We ran WC on tetragonal Si5C3 (P-4m2) (remark: doubtful) and found that its density of electronic states g(E) within roughly 0.2 eV on either side of the Fermi level is 0.241 states/eV per atom.
When Fe3Si (Fm-3m) is measured, the shear modulus is 88 GPa (experimental value quoted from Rausch and Kayser), the Young's modulus is 228 GPa (experimental value quoted from Rausch and Kayser) and the C11 is 234.09 GPa (DO3). We ran r2SCAN on cubic Fe3Si (Fm-3m) and found that its density of electronic states g(E) within roughly 0.2 eV on either side of the Fermi level is 0.716 states/eV per atom, its mean carrier speed at the Fermi energy is 4.104 10⁵ m/s, its spin polarisation near the Fermi level is -40.94 %, its G_Hill is 53.67 GPa, its Young's modulus (Voigt–Reuss–Hill average) is 146.4 GPa and its C11 is 194.1 GPa.
When cubic TaIrCoCu (F-43m) is calculated with WC, the density of electronic states g(E) within roughly 0.2 eV on either side of the Fermi level is 0.366 states/eV per atom and the mean carrier speed at the Fermi energy is 3.248 10⁵ m/s.
When InAl4N2P3 (I-4m2) is calculated with rev-vdW-DF2, the density of electronic states g(E) within roughly 0.2 eV on either side of the Fermi level is 0.090 states/eV per atom.
We ran vdW-DF3-opt1 on TiMo2TaSi4 (Pmm2) (remark: doubtful) and found that its density of electronic states g(E) within roughly 0.2 eV on either side of the Fermi level is 0.449 states/eV per atom.
We ran PBEsol on Au4Ge (I4/m) (on the lattice of Au4Sn) and found that its density of electronic states g(E) within roughly 0.2 eV on either side of the Fermi level is 0.348 states/eV per atom.
We ran vdW-DF-C09 on tetragonal In2GaTe2S (P4mm) (P = 4 GPa) and found that its density of electronic states g(E) within roughly 0.2 eV on either side of the Fermi level is 0.444 states/eV per atom.
When a two-dimensional structure of WMo2ReS8 (+2% uniaxial strain along the shortest lattice vector, other dimensions fixed) is calculated with GFN1-xTB (tight binding), the density of electronic states g(E) within roughly 0.2 eV on either side of the Fermi level is 0.310 states/eV per atom, the strain-induced change in total energy is 3.024 meV/atom and the uniaxial stress (tension positive) is 1.650 N/m.
When orthorhombic LaNiO3 (Imma) is calculated with r2SCAN, the density of electronic states g(E) within roughly 0.2 eV on either side of the Fermi level is 0.287 states/eV per atom.
When orthorhombic MoCr2C (Cmcm) (ε_[100] = -0.75%, uniaxial) is calculated with r2SCAN, the density of electronic states g(E) within roughly 0.2 eV on either side of the Fermi level is 0.703 states/eV per atom, the strain-induced change in total energy is 0.745 meV/atom and the σ_uniaxial (tensile > 0) is -2.817 GPa.
We ran OFR2 on tetragonal HfFeNi6 (P4/mmm) (ε_[001] = -1%, uniaxial) and found that its density of electronic states g(E) within roughly 0.2 eV on either side of the Fermi level is 0.560 states/eV per atom, its spin polarisation near the Fermi level is -45.49 % and its maximum local spin moment is 3.081 Bohr magnetons.
We ran PBEsol on CoPt7 (Fm-3m) (-2% biaxial strain in the (001) plane) and found that its density of electronic states g(E) within roughly 0.2 eV on either side of the Fermi level is 1.430 states/eV per atom, its spin polarisation near the Fermi level is -32.55 %, its maximum local spin moment is 2.052 Bohr magnetons, its atomic orbital magnetic moment (most magnetic element) is 0.021 Bohr magnetons, its strain-induced change in total energy is 13.60 meV/atom and its average of the two in-plane principal stresses (tension taken as positive) is -7.734 GPa.
We ran r2SCAN+D3(BJ) on orthorhombic HfTe3 (Cmcm) and found that its density of electronic states g(E) within roughly 0.2 eV on either side of the Fermi level is 0.250 states/eV per atom.
When Hg3SnSe3Te (Amm2) is calculated with LDA, the density of electronic states g(E) within roughly 0.2 eV on either side of the Fermi level is 0.304 states/eV per atom.
We ran TASK on Ta6PtAl2 (P-62m) and found that its density of electronic states g(E) within roughly 0.2 eV on either side of the Fermi level is 0.399 states/eV per atom.
We ran SCAN on tetragonal Ba2LiAg3In4 (P-4m2) and found that its density of electronic states g(E) within roughly 0.2 eV on either side of the Fermi level is 0.572 states/eV per atom.